Q: What does HSE06+D3(BJ) give for monoclinic BiRhI6 (#5) (under uniaxial strain of -0.75% in the [100] direction)?
A: The volume is 35.8 Å³/atom.

Q: What does HSE06 give for monoclinic Ga3In2As4Sb (#8)?
A: The volume is 26.2 Å³/atom.

Q: What does HSE03 give for L12 Fe3Ga (#221)?
A: The volume is 12.8 Å³/atom.
When Fe3Ga (Pm-3m) is measured, the volume is 12.67 Å³/atom (diffraction).

Task: estimate the BEEF-vdW result for orthorhombic RuNiCu2Al4 (#47).
Answer: volume 13.2 Å³/atom

Task: estimate the bond-order (force field) result for wurtzite CdSe (under uniaxial strain of -2.25% in the [11-20] direction).
Answer: volume 27.4 Å³/atom
Experimentally, unstrained CdSe (P63mc) has a volume of 28.05 Å³/atom (diffraction).

Q: What does r2SCAN give for tetragonal Co2TiAl (#123)?
A: The volume is 12.3 Å³/atom.

Task: estimate the PBEsol result for CuPtF6 (R-3).
Answer: volume 12.3 Å³/atom
In the lab, CuPtF6 (P-1) shows a volume of 12.28 Å³/atom (diffraction).

Task: estimate the PBEsol result for orthorhombic MnGa (#63).
Answer: volume 13.1 Å³/atom